Computed values

Within MS-B86bl, Ba$_4$AsTe$_2$Br [I4/mmm] is found to have a calculated bandgap of 1.19 eV.
Within DFT (r2SCAN), the barium ruthenium nitride BaRuN$_3$ [C2/m] is found to have a calculated bandgap of 0.20 eV.
Nb$_5$Pd intermetallic [P4/mmm] was studied in v2-sregTM, where its calculated bandgap equals 0.00 eV.
Fr3HBr2 [P-3m1] was studied in HSEsol, where its calculated bandgap equals 3.43 eV.
Within hybrid DFT (HSE06), MnTe$_2$ (manganese ditelluride) [Pnnm] is found to have a calculated bandgap of 0.00 eV.
K4NaLiB2P4 [Cm] (at 1 GPa) was studied in DFT (PBEsol), where its calculated bandgap equals 1.76 eV.
Within SCAN, the vanadium copper germanide VCu$_2$Ge [I4/mmm] is found to have a calculated bandgap of 0.00 eV.
the copper zinc iodide Cu$_2$ZnI$_4$ [Fmm2] was studied in hybrid DFT (HSE06), where its calculated bandgap equals 3.07 eV. In experiments on Cu2ZnI4 (I-42m), the band gap is 3.1 eV (film, optical absorption).
Within v2-sregTM, Cu4ZnCdO8 [F-43m] is found to have a calculated bandgap of 0.00 eV.
C7H8O2Te [P-1] (+1.5% uniaxial strain along [010], other dimensions held) was studied in HSE06+D3 (remark: doubtful: a control may not isolate what it is meant to, or may not be quite as described), where its calculated bandgap equals 3.01 eV.
Within hybrid DFT (HSE06), BaCaAl$_4$Se$_4$Te$_4$ [C222] is found to have a calculated bandgap of 2.85 eV.
CSe$_2$ (carbon diselenide) [Pbcn] was studied in r2SCAN+D3(BJ), where its calculated bandgap equals 2.27 eV.